When an In-for-Ti substitution in Ti2Pd3 in No. 12 (on 1 of 12 sublattice sites) is calculated with HISS, the density of electronic states g(E) within roughly 0.4 eV on either side of the Fermi level is 0.441 states/eV per atom.
When neutral antisite Ga on the Se sublattice (site 1 of 2) in Ga3AlSe2S2 in No. 156 (supercell of 32 atoms) is calculated with r²SCAN+D3(BJ), the mean outward displacement of first-shell atoms from the defect site is 0.170 Å and the maximum host-atom displacement is 0.196 Å.
We ran r²SCAN on Ba3NbCr2O9 in No. 164 and found that its density of electronic states g(E) within roughly 0.4 eV on either side of the Fermi level is 0.402 states/eV per atom and its largest atomic spin magnetic moment is 2.162 μB.
When MgPb2Sn3Te6 in No. 12 is calculated with HSE06, the computed largest spacing between adjacent energy levels near the Fermi level is 0.743 eV and the computed energy gap between occupied and unoccupied states is 0.743 eV.
When TbAg2Si2 in No. 139 is calculated with PBEsol, the V/N is 18 Å^3/atom. Measurements on it find a volume of 18.29 Å³/atom (diffraction).
When Mn3Si in No. 166 is calculated with r²SCAN+rVV10, the density of electronic states g(E) within roughly 0.4 eV on either side of the Fermi level is 0.787 states/eV per atom, the spin polarisation near the Fermi level is -35.61 % and the largest atomic spin magnetic moment is 2.481 μB. When Mn3Si (Heusler type, Fm-3m) is measured, the ordered moment is 2 μB (for Mn, Mn I site, approximate).
When a Br-for-Se substitution in AgAlGeSe4 in No. 82 (on 1 of 20 sublattice sites) is calculated with r²SCAN, the ΔE_sub is 0.4 eV.
We ran HSE12s on Pt substituting for Ir (14-fold site) in Zr3Ir4 in R-3 (1 in 16) and found that its density of electronic states g(E) within roughly 0.4 eV on either side of the Fermi level is 0.463 states/eV per atom.